Within PBE, CaCo4Ga8 in I4/mmm is found to have a lattice constant a of 8.538 angstrom and a lattice parameter c of 5.202 angstrom.

Within PBEsol, InGa<sub>4</sub>Sb<sub>5</sub> in R3m, #160 (under biaxial strain of +2% in the (0001) plane, other dimensions fixed) is found to have a theoretical band-gap energy of 0.00 eV.

B2 YAu in Pm-3m was studied in CHGNet 0.3.0 (machine-learned potential), where its v<sub>L</sub> (polycrystal) equals 2.939 km s⁻¹, its polycrystalline shear wave velocity equals 0.868 km s⁻¹ and its Debye temperature from elastic constants equals 102.7 K.

Within PBE, Li<sub>2</sub>MnV<sub>3</sub>O<sub>8</sub> in P6<sub>3</sub>mc, #186 (sheared by +4.5% between the [1-100] and [0001] axes) is found to have an average distance from each atom to its closest neighbor of 1.913 angstrom, a d<sub>min</sub>(O–first shell) of 1.807 angstrom and a longest O bond length in the first coordination shell of 2.351 angstrom.

Within HSE06@PBE, Al<sub>4</sub>Sb<sub>3</sub>As in P-43m, #215 is found to have a theoretical smallest direct gap of 1.458 eV.

Within PBE, a 2D form of In<sub>4</sub>Ga<sub>2</sub>Se<sub>5</sub>S (biaxially strained in plane by +1.5%) is found to have a theoretical smallest direct gap of 1.642 eV.

Within PBEsol, Ta<sub>2</sub>W in Fmmm, #69 (uniaxial ε_[100] = +1.5%, ε<sub>⊥</sub> = 0) is found to have a theoretical band-gap energy of 0.00 eV.

Within MS2, Cd<sub>2</sub>TeS in P4/mmm, #123 (remark: doubtful) is found to have an electronic DOS in a window of about ±0.2 eV centered on the Fermi energy of 0.166 states/eV per atom.

As measured, unstrained NiO (Fm-3m) has a volume of 9.08 Å³/atom (diffraction). Within PET-OMat-S (machine-learned potential), NiO in R-3m (+1.5% uniaxial strain along [11-20]) is found to have a volume of 9.5 A^3/atom.

Within GW (G0W0 from PBE), W<sub>2</sub>Se<sub>3</sub>Te in P3m1, #156 ((0001)-plane biaxial strain: +1%) is found to have a theoretical band-gap energy of 1.14 eV.

Within r2SCAN, YV<sub>3</sub>B<sub>4</sub>O<sub>12</sub> in R32, #155 is found to have a maximum atom-resolved spin moment of 1.890 Bohr magnetons.

HfZrTi<sub>2</sub>Si<sub>2</sub>Ge<sub>2</sub> in Pm, #6 ((100)-plane biaxial strain: -2%) was studied in PBE, where its volume equals 16.5 A^3/atom.

Within PBEsol, GeSi3C in Cm (+1% biaxial strain in the (001) plane) is found to have a longest Si bond length in the first coordination shell of 2.380 angstrom and a (001) out-of-plane strain of -0.738 %.

Within PBEsol, GaSbP6 in R3m is found to have an electronic DOS in a window of about ±0.2 eV centered on the Fermi energy of 0.200 states/eV per atom.

Within PBE, hcp Ge is found to have a theoretical band-gap energy of 0.00 eV.

Experimentally, HfO2 (phase not stated) has a formation enthalpy of -1145.5 kJ/mol. Within MS2, HfO2 in P42/nmc (remark: doubtful: it includes the strain energy of another functional's geometry) is found to have a formation energy per atom of -3.48 eV per atom.

B2 RuZr in Pm-3m, #221 was studied in PBEsol, where its electronic DOS in a window of about ±0.2 eV centered on the Fermi energy equals 0.302 states/eV per atom and its mean magnitude of the group velocity on the Fermi surface equals 6.309 10⁵ m/s.

MoCrO<sub>6</sub> in Amm2, #38 (under biaxial strain of +1.5% in the (001) plane, other dimensions fixed) was studied in HSE06, where its theoretical smallest direct gap equals 3.369 eV.

Within PET-OMat-S (machine-learned potential), HfZr in P-6m2, #187 ((0001)-plane biaxial strain: +1.5%) is found to have a strain energy of 5.930 meV per atom and a mean in-plane stress σ<sub>∥</sub> (positive = tensile) of 2.718 GPa.

Within PBE+D3(BJ), Mo<sub>2</sub>S<sub>3</sub>Se in P3m1, #156 (uniaxial strain ∥ [1-100]: +2.4%) is found to have a hole conductivity effective mass (directional harmonic mean) of 0.721 m_0, a strain energy of 6.104 meV per atom and a uniaxial normal stress (compression negative) of 4.642 GPa.

Within PBE+D3(BJ), InGa5As6 in P3m1 is found to have a volume of 24.0 A^3/atom.

Within PET-MAD-S 1.6 (machine-learned potential), NbNi<sub>9</sub>Al<sub>2</sub> in P4/mmm, #123 (uniaxial strain ∥ [100]: +0.75%) is found to have a volume of 11.3 A^3/atom.

Within r2SCAN, TaPtS4 in P2/m (at 1.5 GPa) is found to have an electronic DOS in a window of about ±0.2 eV centered on the Fermi energy of 0.534 states/eV per atom.

SiO<sub>2</sub> in P6<sub>2</sub>22, #180 ((0001)-plane biaxial strain: +2%) was studied in PBE (remark: doubtful), where its strain energy equals 4.877 meV per atom.

SiCN<sub>2</sub>H<sub>5</sub>BrCl<sub>2</sub> in Pmm2, #25 was studied in PBEsol, where its theoretical band-gap energy equals 1.16 eV.

Measurements on unstrained ZnS (4-layer polytype, P63mc) find a volume of 19.81 Å³/atom (diffraction). Within PBEsol, 4H-ZnS in P63mc (+2.4% biaxial strain in the (0001) plane) is found to have a volume of 19.8 A^3/atom.

Mo<sub>4</sub>SSe<sub>3</sub>Te<sub>4</sub> in Pm, #6 was studied in r²SCAN+rVV10, where its theoretical smallest direct gap equals 1.062 eV.

AlHf2VO8 in I-4 (+3.6% biaxial strain in the (001) plane) was studied in PBE, where its strain energy equals 34.36 meV per atom and its mean in-plane stress σ<sub>∥</sub> (positive = tensile) equals 13.69 GPa.

Within PBEsol, Ta<sub>3</sub>FeS<sub>6</sub> in P6<sub>3</sub>22, #182 (uniaxial strain ∥ [0001]: -1.5%) is found to have an electronic DOS in a window of about ±0.4 eV centered on the Fermi energy of 0.361 states/eV per atom, a spin polarization P close to the Fermi level of 2.47 %, a maximum atom-resolved spin moment of 0.309 Bohr magnetons, a strain energy of 2.236 meV per atom and a uniaxial normal stress (compression negative) of -2.868 GPa.

Within PBEsol, Y3ScO6 in R3 (+1% biaxial strain in the (10-10) plane) is found to have a lattice parameter c of 14.83 angstrom, a calculated density of 4.953 g/cm3, an average distance from each atom to its closest neighbor of 2.162 angstrom, a d<sub>min</sub>(O–first shell) of 2.094 angstrom, a longest O bond length in the first coordination shell of 2.357 angstrom and a (10-10) out-of-plane strain of -0.836 %.

TaVWN3 in Amm2 (+2.4% uniaxial strain along [001], other dimensions held) was studied in r2SCAN, where its theoretical band-gap energy equals 0.00 eV.

Pb2ZrSnO6 in Pmm2 was studied in PBEsol, where its formation energy per atom equals -2.03 eV per atom.